Simulation summary

Compound; Symmetry; Case; Functional; Volume per atom [Å^3/atom]; experiment
perovskite-type YRh3B; Pm-3m; +3% biaxial strain in the (110) plane; r²SCAN; 15.1; unstrained YRh3B (Pm-3m): volume 14.44 Å³/atom (diffraction)
trigonal ordered W0.375Mo0.625N; P3m1; [0001] axis strained uniaxially by +2.4%; r²SCAN; 10.2; -
wurtzite AlP; P6_3mc; -; PET-OMAD-S (machine-learned potential); 20.5; -
gamma-Ca2SiO4; Pnma; +1.2% biaxial strain in the (010) plane; rigid-ion Morse (force field); 14.0; unstrained Ca2SiO4 (Pnma): volume 14.02 Å³/atom (diffraction)
monoclinic Sn2HfGeSi2N8; Cm; [001] axis strained uniaxially by -1.6%; SevenNet-0+D3(BJ) (machine-learned potential); 11.0; -
rhombohedral ordered Si3.5Ge1.5C2; R3m; pressure: 1.5 GPa; LDA; 13.5; -
hexagonal Ag3Y2In3 intermetallic; P-6m2; -; PBEsol; 23.8; -
MnO2; P42nm; -0.5% uniaxial strain along [110]; PBE; 9.4; unstrained MnO2 (P42/mnm): volume 9.26 Å³/atom (diffraction)